First-principles data

- NaLiSe (F-43m), (110) surface, 13.8 Å film: GGA-PBEsol (remark: doubtful: the cells may differ in a second way, such as a distortion that only some of them made, so their differences needn't come from the stated change) electron affinity 2.20 eV
- SnGeS2, sheet: PW91 electron affinity 3.92 eV
- Se2SnZn (R3m), 2D sheet, 3 ML: r2SCAN+D3(BJ) (remark: doubtful) electron affinity 6.41 eV
- zinc-blende SiGe (F-43m), (110) surface, 5.9 Å film, hydrogen-capped: HSE06@PBE electron affinity 2.90 eV
- ScInN2 (P4/mmm), (110) surface, 11.4 Å film: GGA-PBEsol electron affinity 3.79 eV
- Pt2Se4Te4TiZr, 2D sheet: DFT-LDA (remark: doubtful) electron affinity 4.79 eV
- cadmium(II) telluride (CdTe), (110)-oriented surface, 13.8 Å thick layer: HSE06@PBE electron affinity 3.70 eV; vs measured: CdTe (F-43m): electron affinity 4.28 eV
- InN, (11-20) film, about 7 Å thick, with Sc for the outermost In: GGA-PBE electron affinity 2.47 eV